With LDA, we obtain for the AuAg3 (11-20) surface (R-3m, rhombohedral) (slab thickness = 5.8 Å) an E_vac − E_F of 4.52 eV.
As measured, NbSe2 (P63/mmc) has a work function of 5.9 eV. With optB88-vdW, we obtain for a 2D slab of niobium(IV) selenide (NbSe2) (P63/mmc, hexagonal) (2-layer stack) an E_vac − E_F of 5.74 eV.
With BLYP, we obtain for a thin (0001)-oriented layer of metallic silver (Ag) (around 12 angstroms thick, outermost silver swapped out for copper) an E_vac − E_F of 4.10 eV.
Experiment gives Ca2N (R-3m) a work function of 3.5 eV (photoemission). Calculations on the (11-20) surface of calcium subnitride (Ca2N) (R-3m, rhombohedral) (slab thickness = 5.3 Å) with r2SCAN yield an E_vac − E_F of 2.36 eV.
Calculations on the Hf3Ge2 (100) surface (P4/mbm, tetragonal) (slab thickness = 10.6 Å) with rev-vdW-DF2 yield an E_vac − E_F of 4.07 eV.
Calculations on a thin (001)-oriented layer of MoFe2B4 (around 12 angstroms thick, outermost iron swapped out for osmium) with PBEsol yield an E_vac − E_F of 5.30 eV.
With WC, we obtain for a thin (001)-oriented layer of scandium(III) nitride (ScN) (roughly 11 angstroms thick) an E_vac − E_F of 3.56 eV.
With PBEsol, we obtain for a thin (0001)-oriented layer of Ni2In3 (around 11 angstroms thick, outermost indium swapped out for aluminum) an E_vac − E_F of 4.42 eV.
Calculations on the ordered Hf0.5Ti0.5Si2 (001) surface (C2/m, monoclinic) (slab thickness = 19.2 Å) with r2SCAN yield an E_vac − E_F of 4.75 eV.
Calculations on the Co4Cu (001) surface (Immm, orthorhombic) (slab thickness = 18.2 Å) with LDA yield an E_vac − E_F of 4.87 eV.
Calculations on the HfWO4 (010) surface (Cmmm, orthorhombic) (slab thickness = 6.9 Å) with LDA yield an E_vac − E_F of 3.68 eV.
With optB88-vdW, we obtain for the (100) surface of SrCu2Ge2 (I4/mmm) (4.2 Å film) an E_vac − E_F of 3.77 eV.
Calculations on a sheet of TlGaSeTe with PBEsol (remark: doubtful) yield an E_vac − E_F of 4.76 eV.
With r²SCAN+rVV10, we obtain for the TiCu2 (001) surface (Cmcm, orthorhombic) (slab thickness = 10.9 Å) an E_vac − E_F of 4.69 eV.
With PBEsol, we obtain for the MnZn (110) surface (Pm-3m, cubic) (slab thickness = 8.3 Å) an E_vac − E_F of 4.77 eV.
With PBE, we obtain for the Nb2CN (10-10) surface (R-3m, rhombohedral) (slab thickness = 3.6 Å) an E_vac − E_F of 3.50 eV.
With PBEsol, we obtain for the PtPd5Si3 (010) surface (Amm2, orthorhombic) (slab thickness = 16.7 Å) an E_vac − E_F of 4.79 eV.
Calculations on the (010) surface of Th2SiGe (Pmc21) (5.9 Å film) with r2SCAN yield an E_vac − E_F of 3.14 eV.
Calculations on the AgAs2 (001) surface (Pnnm, orthorhombic) (slab thickness = 11.3 Å) with PBEsol yield an E_vac − E_F of 4.25 eV.
With PBE+D3(BJ), we obtain for a 2D slab of ordered PtSe1.5Te0.5 (P3m1, trigonal) (2-layer stack) (remark: doubtful) an E_vac − E_F of 5.12 eV.
With WC, we obtain for the Nb5Se2S2 (001) surface (C2/m, monoclinic) (slab thickness = 20.8 Å) an E_vac − E_F of 3.41 eV.
With PBE, we obtain for the (001) surface of dititanium carbide (Ti2C) (Fd-3m, cubic) (slab thickness = 6.5 Å) an E_vac − E_F of 3.80 eV.
Calculations on the TiVSi4 (010) surface (Amm2, orthorhombic) (slab thickness = 3.5 Å) with PBEsol yield an E_vac − E_F of 4.64 eV.
Calculations on the (10-10) surface of TiSe (P63/mmc) (11.6 Å film) with optB88-vdW yield an E_vac − E_F of 4.14 eV.